First-principles data

When rhombohedral SnPb$_4$Se$_2$Te$_3$ [R3m, no. 160] is calculated with HSE, the theoretical E$_{gap}$ is 0.60 eV.

We ran HSE on cubic CaAlNi$_4$ [F$\bar{4}$3m, no. 216] (on the lattice of CaMgNi4) and found that its theoretical E$_{gap}$ is 0.00 eV.

We ran TASK on ScInN2 [R3m] (+0.75% uniaxial strain along [0001]) and found that its theoretical E$_{gap}$ is 2.10 eV.

When YPd2Al3 [P6/mmm] (-1.5% biaxial strain in the (10-10) plane) is calculated with HISS, the theoretical E$_{gap}$ is 0.00 eV.

Measurements on Ga2PAs (alloy, F-43m) find a band gap of 2.0 eV (300 K). When Ga2PAs [Cm] is calculated with r²SCAN+rVV10, the theoretical E$_{gap}$ is 1.34 eV.

As measured, BN (hexagonal, P63/mmc) has a band gap of 6.4 eV (approximate). When orthorhombic BN [Fmm2, no. 42] is calculated with rMGGAC, the theoretical E$_{gap}$ is 4.29 eV.

We ran AM05 on tetragonal V$_2$Te [I4/mmm, no. 139] and found that its theoretical E$_{gap}$ is 0.00 eV.

When SrCuO2 (Cmcm) is measured, the optical gap is 1.42 eV (roughly, for light polarised along the Cu–O chains, at 300 K, by optical absorption and photoreflectance, on a single crystal). When orthorhombic SrCuO$_2$ (+3.6% shear strain between [010] and [001]) is calculated with GGA-PBEsol, the theoretical E$_{gap}$ is 0.00 eV.

When rhombohedral IrCo$_3$Si$_4$ [R3, no. 146] is calculated with HSE, the theoretical E$_{gap}$ is 0.00 eV.

We ran PBEsol+DMFT on L12 VPd$_3$ (+0.75% uniaxial strain along [111]) (remark: not the ground state) and found that its theoretical E$_{gap}$ is 0.00 eV.

When orthorhombic ordered MoTa$_{0.5}$Nb$_{0.5}$C$_2$ [Pmm2, no. 25] is calculated with GGA-PBEsol, the theoretical E$_{gap}$ is 0.00 eV.

We ran LDA on tetragonal Rh$_5$Cu [P4/mmm, no. 123] (at 4 GPa) and found that its theoretical E$_{gap}$ is 0.00 eV.